DFT results

| compound | symmetry | system | functional | remark | volume [Å³ per atom] | expt. |
|---|---|---|---|---|---|---|
| Y<sub>2</sub>Cl<sub>3</sub>Br<sub>3</sub> | No. 6 | - | PET-MAD-S 1.6 (machine-learned potential) | - | 28.9 | - |
| hexagonal graphite (C) | - | biaxial ε<sub>∥</sub> = -2.4%, (0001) plane | DFT-LDA | - | 8.1 | unstrained C (P63/mmc): volume = 8.82 Å³/atom (diffraction) |
| SnTiS<sub>2</sub>Se<sub>2</sub> | No. 8 | ε_[100] = -2.4%, uniaxial | PET-OMat-S (machine-learned potential) | - | 23.8 | - |
| TiZr<sub>2</sub>Pb<sub>3</sub>O<sub>9</sub> | No. 6 | biaxial ε<sub>∥</sub> = -0.8%, (010) plane | MACE-MPA-0 (machine-learned potential) | - | 14.6 | - |
| Ga<sub>3</sub>PdLa | No. 119 | - | DFT-LDA | - | 18.6 | - |
| SiSn | No. 44 | - | DFT (PBE) | - | 27.8 | - |
| Ta<sub>2</sub>Sc<sub>5</sub>LuO<sub>14</sub> | No. 5 | biaxial ε<sub>∥</sub> = +2.4%, (001) plane | DFT (PBEsol) | - | 12.0 | - |
| VMo<sub>2</sub>WS<sub>8</sub> | No. 25 | - | GFN1-xTB (tight binding) | - | 16.8 | - |
| ZnFe<sub>12</sub>Cs | No. 226 | - | DFT (PBE) | - | 14.6 | - |
| BiTe | P-3m1 | +1.6% biaxial strain in the (0001) plane | GFN1-xTB (tight binding) | - | 31.2 | unstrained BiTe (P-3m1): volume = 33.89 Å³/atom (diffraction) |
| Pb<sub>5</sub>Zn<sub>3</sub>O<sub>8</sub> | No. 44 | - | DFT (PBEsol) | - | 18.9 | - |
| WTi2VO8 | Pmmm | -1.5% uniaxial strain along [100] | SevenNet-0 (machine-learned potential) | doubtful: it relaxed to a cell whose proportions differ from the given one's by over 8% | 11.1 | - |
| TaHfC<sub>2</sub> | No. 166 | - | PET-OMat-S (machine-learned potential) | - | 11.8 | - |
| HgPbSeTe | No. 156 | - | WC | - | 36.9 | - |
| IrWO5 | Amm2 | - | DFT (PBE) | - | 13.4 | - |
| SnGeSi<sub>4</sub>O<sub>12</sub> | No. 5 | - | rigid-ion Morse (force field) | - | 14.3 | - |